DFT results

Pb2GeSi7 (R3m)
functional: GGA-PBEsol
formation energy from the elements: 0.3 eV/atom

Cd1 Mn1 Te2 (Pmm2)
functional: PBE0
remark: not the ground state
calculated bandgap: 2.2 eV
experimental value: Cd1 Mn1 Te2 (alloy, F-43m): band gap = 2.1 eV (293 K, optical absorption edge)

zinc-blende GaN (F-43m), at 12 GPa
functional: GGA-PBEsol
Hill shear modulus: 107.1 GPa
modulus of elasticity (Hill average): 279.6 GPa
elastic stiffness coefficient c11: 316.7 GPa
elastic stiffness coefficient c12: 199.5 GPa
elastic stiffness coefficient c44: 160.3 GPa
experimental value: GaN (F-43m): Young's modulus = 293 GPa (film, Berkovich nanoindentation), C12 = 149 GPa (film, 515 nm, 295 K, surface Brillouin scattering), C44 = 157.7 GPa (film, 515 nm, 295 K, surface Brillouin scattering); GaN (F-43m) at ambient pressure: C11 = 285 GPa (4.7 K, picosecond acoustics); GaN (P63mc) at ambient pressure: shear modulus = 120 GPa (isotropic average)

Al1 Cu1 Ni1 Ti1 (P-6m2), in the ZrNiCuAl lattice
functional: HISS
calculated bandgap: 0.0 eV

Lu4S4TeSe (C2/m), on the lattice of Y4S4TeSe
functional: r²SCAN
remark: without LO-TO splitting
highest Γ-point phonon frequency: 305 cm-1

As1 Ba2 I2 Sb1 Sr2 (P2/m)
functional: PBEsol+D3(BJ)
calculated smallest direct gap: 1.146 eV

hcp aluminium
functional: PET-OMAD-S (machine-learned potential)
remark: without LO-TO splitting
highest Γ-point phonon frequency: 306 cm-1

In4AlN5 (Imm2)
functional: HSE
CBM effective mass: 0.11 mₑ